First-principles data

formula; symmetry; system; lab value; functional; remark; result
(100) CdS₃Zn₂ surface; Imm2; 7.7 Å thick layer; -; r2SCAN+D4; -; specific surface energy 0.6 J m⁻²
(001) AlY₂ surface; Pnma; 18.7 Å thick layer; -; optB88-vdW; -; D(E) averaged from about 0.2 eV below to about 0.2 eV above E_F 1.028 states/eV per atom
Ta2Nb2CN3; P-3m1; (11-20) surface, 7.7 Å film; -; HSE12; -; D(E) averaged from about 0.2 eV below to about 0.2 eV above E_F 0.296 states/eV per atom
CN₂Ti₃; Cmcm; -; -; GGA-PBEsol; -; enthalpy of formation -1.6 eV/atom
Ge₂Mn₆P; P6̄2m; germanium-site gallium, substituted fraction x = 1/6; -; PBEsol+DMFT; -; "maximum dynamically screened moment of a d shell in the paramagnetic state 2.620 Bohr magnetons; max. instantaneous d moment 3.006 Bohr magnetons"
CrVO4-type InO₄V; -; -; bulk modulus = 69 GPa (powder, synchrotron X-ray diffraction in a diamond-anvil cell); GGA-PBEsol; -; bulk modulus K 82 GPa
MoS₃TeW; Pm; 2D sheet, 2-layer; -; GW (G0W0 from PBE); -; theoretical smallest valence-to-conduction band gap at the same k-point 1.968 eV
(100) CTi₂ surface; Pnma; 5.0 Å thick layer; -; r²SCAN; -; D(E) averaged from about 0.2 eV below to about 0.2 eV above E_F 0.796 states/eV per atom
IrCuZnGa; -; (100) film, about 10 Å thick; -; HSE; -; D(E) averaged from about 0.2 eV below to about 0.2 eV above E_F 0.222 states/eV per atom
(010) BiSc₆Se₃ surface; P2₁/m; 7.7 Å thick layer; -; r²SCAN; -; D(E) averaged from about 0.2 eV below to about 0.2 eV above E_F 0.978 states/eV per atom
(100) HfP₂Ti₃ surface; I4mm; 3.6 Å thick layer; -; r²SCAN; -; specific surface energy 2.1 J m⁻²
(010) MnS₄TiV surface; Cm; 6.5 Å thick layer; -; r²SCAN; doubtful; electron affinity χ 4.6 eV
As₂NbTa; Pc; -; -; optPBE-vdW; -; atomic volume 18 Å³/atom
H₆MgSr₂; P3̄m1; -; -; PET-OMAD-S+D3(BJ) (machine-learned potential); -; enthalpy of formation -0.6 eV/atom
As₂CsKMg₂; P4mm; -; -; mBJ; -; average electron effective mass 0.25 m0
(101̄0) AuCuPd₆Sn₄ surface; P3̄m1; 7.8 Å thick layer; -; r²SCAN; doubtful; D(E) averaged from about 0.2 eV below to about 0.2 eV above E_F 0.444 states/eV per atom